DFT results

revPBE predicts that MnFePt2 (space group Pmmm) has a near-Fermi-level density of states (DOS, window half-width ≈ 0.4 eV) of 0.620 states/eV per atom and a highest spin magnetic moment among all atomic sites of 3.412 μB.

PBEsol predicts that Al₆C₅ (space group C2/m, monoclinic) has a near-Fermi-level density of states (DOS, window half-width ≈ 0.4 eV) of 0.355 states/eV per atom.

PBEsol gives Ru₂ZrBa₃O₉ (space group P6₃/mmc, hexagonal) (-3.6% (0001) biaxial strain, out-of-plane dimension fixed) a near-Fermi-level density of states (DOS, window half-width ≈ 0.4 eV) of 0.417 states/eV per atom and an average in-plane normal stress (+ tensile, − compressive) of -14.48 GPa.

PBE gives Mo₃W₂NbC₆ (space group P3m1, trigonal) (+3% [112̄0] uniaxial strain) a near-Fermi-level density of states (DOS, window half-width ≈ 0.4 eV) of 0.296 states/eV per atom, an energy relative to the unstrained structure of 12.97 meV per atom and a uniaxial stress (+ tensile, − compressive) of 13.30 GPa.

r2SCAN+rVV10 gives ReMo₃S₅Se₃ (space group Pm, monoclinic) ((001) plane strained biaxially by -1.5%) (remark: doubtful: the cell may not be fully relaxed) a near-Fermi-level density of states (DOS, window half-width ≈ 0.4 eV) of 0.252 states/eV per atom.

Experimentally, unstrained VNaO2 (C2/m) has an ordered moment of 0.98 μB (powder, for V). revPBE predicts that VNaO₂ (space group C2/m, monoclinic) ((100) plane strained biaxially by +2.4%) has a near-Fermi-level density of states (DOS, window half-width ≈ 0.4 eV) of 0.568 states/eV per atom and a highest spin magnetic moment among all atomic sites of 1.423 μB.

PBEsol predicts that Ni₇Fe₃Mn₂ (space group Fmmm, orthorhombic) ((001) plane strained biaxially by -0.5%) has a near-Fermi-level density of states (DOS, window half-width ≈ 0.4 eV) of 1.134 states/eV per atom, a spin polarization near EF of -3.99 %, a highest spin magnetic moment among all atomic sites of 2.724 μB, an energy relative to the unstrained structure of 0.694 meV per atom and an average in-plane normal stress (+ tensile, − compressive) of -2.032 GPa.

PBE gives TaC (space group P3m1, trigonal) (at 8 GPa) a near-Fermi-level density of states (DOS, window half-width ≈ 0.4 eV) of 0.386 states/eV per atom.

rev-vdW-DF2 predicts that La₁₀Ge₃Si₃ (space group P6̄2m, hexagonal) has a near-Fermi-level density of states (DOS, window half-width ≈ 0.4 eV) of 0.992 states/eV per atom.

GFN1-xTB (tight binding) predicts that Si₇C₆Ge (space group R3m, rhombohedral) has a near-Fermi-level density of states (DOS, window half-width ≈ 0.4 eV) of 0.171 states/eV per atom.

r²SCAN gives SnInAu (space group Amm2, orthorhombic) (+1% [001] uniaxial strain) a near-Fermi-level density of states (DOS, window half-width ≈ 0.4 eV) of 0.355 states/eV per atom, an energy relative to the unstrained structure of 0.289 meV per atom and a uniaxial stress (+ tensile, − compressive) of 0.526 GPa.

PBE predicts that VWO5 (space group Pmm2) (+4.5% biaxial strain in the (001) plane, other dimensions held) has a near-Fermi-level density of states (DOS, window half-width ≈ 0.4 eV) of 0.272 states/eV per atom, a spin polarization near EF of 30.71 %, a highest spin magnetic moment among all atomic sites of 0.666 μB, an energy relative to the unstrained structure of 66.08 meV per atom and an average in-plane normal stress (+ tensile, − compressive) of 16.34 GPa.

PW91 gives AlTa₆SiC₄ (space group P6̄m2, hexagonal) a near-Fermi-level density of states (DOS, window half-width ≈ 0.4 eV) of 0.319 states/eV per atom.

PBEsol predicts that Bi₃Eu (space group P4/mmm, tetragonal) ((001) plane strained biaxially by +0.75%) has a near-Fermi-level density of states (DOS, window half-width ≈ 0.4 eV) of 1.123 states/eV per atom and a highest spin magnetic moment among all atomic sites of 6.802 μB.

PBE gives Ta₅ZrC₆ (space group P3̄m1, trigonal) a near-Fermi-level density of states (DOS, window half-width ≈ 0.4 eV) of 0.303 states/eV per atom.

LDA gives ReMo₃S₄Se₄ (space group P3m1, trigonal) (+2% (0001) biaxial strain, out-of-plane dimension fixed) (remark: doubtful) a near-Fermi-level density of states (DOS, window half-width ≈ 0.4 eV) of 0.295 states/eV per atom.

PBE gives Pd₄SiGe₃ (space group P2₁/m, monoclinic) (at 9 GPa) a near-Fermi-level density of states (DOS, window half-width ≈ 0.4 eV) of 0.268 states/eV per atom.

PBEsol predicts that PdSe2 (space group Pa-3) (-3% uniaxial strain along [111], other dimensions held) has a near-Fermi-level density of states (DOS, window half-width ≈ 0.4 eV) of 0.553 states/eV per atom, an energy relative to the unstrained structure of 7.230 meV per atom and a uniaxial stress (+ tensile, − compressive) of -4.182 GPa.

r²SCAN gives SbB₃N₄ (space group Amm2, orthorhombic) a near-Fermi-level density of states (DOS, window half-width ≈ 0.4 eV) of 0.217 states/eV per atom.

PBEsol predicts that Mo₂W₃HfN₆ (space group P3̄m1, trigonal) (at 4 GPa) has a near-Fermi-level density of states (DOS, window half-width ≈ 0.4 eV) of 0.386 states/eV per atom.

vdW-DF2 gives Zr₄Hf₃N₇ (space group Immm, orthorhombic) (at the lattice parameters of Hf₃Ti₄N₇) a near-Fermi-level density of states (DOS, window half-width ≈ 0.4 eV) of 0.278 states/eV per atom.

PBE gives HfSi₅C₅Sn (space group P3m1, trigonal) (remark: doubtful) a near-Fermi-level density of states (DOS, window half-width ≈ 0.4 eV) of 0.194 states/eV per atom.

PBE+D3(BJ) predicts that ReMoTa₂S₈ (space group Cm, monoclinic) (+2.4% (100) biaxial strain, out-of-plane dimension fixed) (remark: doubtful) has a near-Fermi-level density of states (DOS, window half-width ≈ 0.4 eV) of 0.239 states/eV per atom.

PBE gives CoAl (space group R-3m) (no spin) a near-Fermi-level density of states (DOS, window half-width ≈ 0.4 eV) of 1.085 states/eV per atom and a ΔE vs. the FM-initialized calculation of 20.74 meV per Co atom.